{"compound": "tantalum pentoxide", "space_group": "Pmmn, #59", "system": "+4.5% biaxial strain in the (001) plane", "method": "DFT-r2SCAN", "average volume per atom [Å³ per atom]": 14.9, "measured": "unstrained Ta2O5 (Pmmm): volume 12.73 Å³/atom (diffraction)"}
{"compound": "Mg₂HgS₂Se", "space_group": "R3m, #160", "method": "MACE-MPA-0+D3(BJ) (machine-learned potential)", "average volume per atom [Å³ per atom]": 24.7}
{"compound": "ordered Sn₀.₂₅Ge₀.₇₅", "space_group": "P3m1, #156", "method": "r2SCAN-L", "average volume per atom [Å³ per atom]": 26.1}
{"compound": "Pd₃NiSi₈", "space_group": "Pm3̄m, #221", "method": "SevenNet-0 (machine-learned potential)", "average volume per atom [Å³ per atom]": 15.9}
{"compound": "In₄S₄TeSe", "space_group": "C2/m, #12", "method": "PET-MAD-S 1.6 (machine-learned potential)", "average volume per atom [Å³ per atom]": 25.9}
{"compound": "Al₄CdAs₄Te", "space_group": "R3m, #160", "method": "DFT-HSE06", "average volume per atom [Å³ per atom]": 24.9}
{"compound": "TiCo2Ni", "space_group": "Cmmm", "method": "MACE-MPA-0 (machine-learned potential)", "average volume per atom [Å³ per atom]": 11.8}
{"compound": "IrLiTe₂", "space_group": "P3̄m1, #164", "method": "PET-OMAD-S (machine-learned potential)", "average volume per atom [Å³ per atom]": 21.0}